Calculations on Ta₂MoHg [Fm3̄m, No. 225] with PBEsol yield a density of 15.68 g/cm³, a mean distance to the nearest neighbour of 2.829 Å, a lattice constant a of 6.534 Å and a mean distance from the Hg site to its 8 nearest neighbours of 2.829 Å. Calculations on PbCdSSe [P3m1, No. 156] (-1% uniaxial deformation along [112̄0]) with PBE (remark: doubtful) yield an electron effective mass of 0.27 m_e. With MACE-MPA-0+D3(BJ) (machine-learned potential), we obtain for In₇N₂P₃As₂ [Cm, No. 8] (ε_biax = -1.5% in the (010) plane, all other strains zero) an energy relative to the unstrained cell of 5.795 meV/atom and a mean in-plane stress, positive in tension of -2.758 GPa. With PBEsol, we obtain for a nanosheet of Ta₃NbSe₈ (remark: doubtful: it includes the strain energy of another functional's geometry) a formation energy of -0.78 eV/atom. With PBE, we obtain for CdMgZn₂Se₄ [P4̄2m, No. 111] ((110) biaxial strain, ε = +1.6%) a strain normal to the (110) plane of -1.228 %. With PET-MAD-S 1.6 (machine-learned potential), we obtain for Sn₃SeTe₂ [C2/m, No. 12] (+0.8% uniaxial deformation along [010]) a volume of 30.9 Å³/atom. With PBE+D3(BJ), we obtain for NbSSe [P6̄m2, No. 187] a volume of 19.3 Å³/atom. Calculations on cubic perovskite PbSnO₃ [Pm3̄m, No. 221] with GW (G0W0@PBEsol) yield a calculated smallest direct gap of 3.934 eV. In the lab, PbSnO3 (Fd-3m) shows a band gap of 2.8 eV (powder, UV-vis diffuse reflectance). With PBEsol, we obtain for TaNbO₅ [Pm, No. 6] (ε_biax = +1.5% in the (001) plane, all other strains zero) (remark: doubtful) an electron effective mass of 0.45 m_e. Calculations on Ba₂YCu₅S₆ [C2/m, No. 12] ((100) biaxial strain, ε = +1.5%) with PBE yield a longest distance from Y to its first shell of neighbours of 2.784 Å and a strain normal to the (100) plane of -1.377 %. Calculations on Mg3ZnO4 [P4/mmm] (-4.5% uniaxial strain along [001]) with LDA yield a lowest optical phonon at the zone centre (negative if imaginary) of 146.8 cm⁻¹, a mean electronic relative permittivity of 3.526, a long-wavelength refractive index (mean over directions) of 1.878 and a birefringence (extraordinary less ordinary index) of -0.062. Calculations on ZrGe₂SiO₈ [C2, No. 5] ((001) biaxial strain, ε = -3%) with PBE yield a volume of 16.6 Å³/atom.